Calculated properties

1. CsCl-type AlSc: vdW-DF3-opt2 ΔHf -0.5 eV per atom
2. rock-salt CaS: vdW-DF3-opt2 ΔHf -2.3 eV per atom; vs lab value: formation enthalpy -480 kJ/mol (298 K)